formula; space group; case; measured; functional; remark; result
Cs2TlCuVTe4; P2_12_12_1, no. 19; -; -; r2SCAN, quasi-harmonic to first order; -; "direction-averaged linear expansion coefficient α_L(300 K) computed with the r2SCAN functional 29.3 ppm/K; mode-averaged Grüneisen parameter at 300 K calculated with the r²SCAN functional 1.02; r2SCAN thermal pressure coefficient at 300 K 1.08 MPa/K"
(001) Rb2K4O surface; P2_1/m, no. 11; -; -; r2SCAN meta-GGA; perhaps lowered by a distortion; E_surf 0.11 J m⁻²
PbS5; P2_1/m, no. 11; -; -; HSE06 hybrid DFT; -; calculated band gap E_g 0.67 eV
ZnBeO2; P-4m2, no. 115; -; -; r2SCAN meta-GGA; -; volume per atom 9.1 Å3/atom
reidite (zirconium orthosilicate); -; -; ZrSiO4 (zircon, I41/amd): formation enthalpy = -2023.8 kJ/mol (298 K); r2SCAN meta-GGA; -; formation enthalpy -3.37 eV/atom
MgTi6N8; Fm-3m, no. 225; -; -; r2SCAN meta-GGA; -; formation enthalpy -1.64 eV/atom
(10-3) In4Al15BAs20 surface; P1, no. 1; -; -; r2SCAN+rVV10; -; E_surf 0.81 J m⁻²
(0001) CeInNSe2 surface; R-3m, no. 166; -; -; r2SCAN meta-GGA; -; VBM depth below vacuum 6.63 eV
aluminium oxyfluoride (AlOF); Pnma, no. 62; temperature: 300; -; Boltzmann equation in PET-MAD, on a structure that the potential relaxed and DFT didn't; -; "average lattice thermal conductivity at 300 K from the Boltzmann transport equation with a machine-learned potential 6.24 W/(m K); largest principal value of the lattice thermal conductivity tensor at 300 K (machine learning interatomic potential, phonon BTE) 6.89 W/(m K); phonon thermal conductivity κ_ph in the direction where it is lowest, from the Boltzmann equation with an ML potential at 300 K 5.00 W/(m K); MLIP-based Boltzmann-transport lattice thermal conductivity anisotropy (highest/lowest direction) at 300 K 1.38; isotopically pure mean κ_L at 300 K (MLIP, BTE) 6.25 W/(m K); mode-averaged relative phonon linewidth ⟨Γ/ω⟩ (MLFF + BTE, 300 K) 1.46 %"
Fe3Cu; Fm-3m, no. 225; -; -; revTPSS; -; volume per atom 11.3 Å3/atom
thallium bismuth telluride (TlBiTe2); R3m, no. 160; -; TlBiTe2 (R-3m): density = 8.15 g/cm³ (X-ray density); r2SCAN meta-GGA; -; "volumetric mass density 7.66 g/cm^3; energy above the lowest-energy combination of other phases 17 meV per atom; cohesive energy 2.57 eV/atom"
tritin tetroxide (Sn3O4); P2_1/c, no. 14; -; Sn3O4 (P21/c): band gap = 2.61 eV (nanostructure, diffuse reflectance); HSE06 hybrid DFT; -; calculated band gap E_g 2.49 eV
PtAu3; R-3m, no. 166; element: Pt; -; r2SCAN meta-GGA; -; average screening contribution to the Pt 4f7/2 shift 0.21 eV
Cs4Zn5BeTe8; I222, no. 23; -; -; r2SCAN meta-GGA; -; "volumetric mass density 5.05 g/cm^3; energy above the lowest-energy combination of other phases 5 meV per atom; cohesive energy 2.63 eV/atom"
Zr6C2ON2; C2/m, no. 12; spin-orbit: if heavy; -; r2SCAN meta-GGA; -; line resistivity at 8 nm linewidth and 300 K (square cross-section, r2SCAN with any spin-orbit coupling correction) 46.2 μΩ cm
Gd5Ti2TaO14; P1, no. 1; -; -; r2SCAN meta-GGA; without LO-TO splitting; highest-frequency Γ mode without LO–TO splitting 824 cm^-1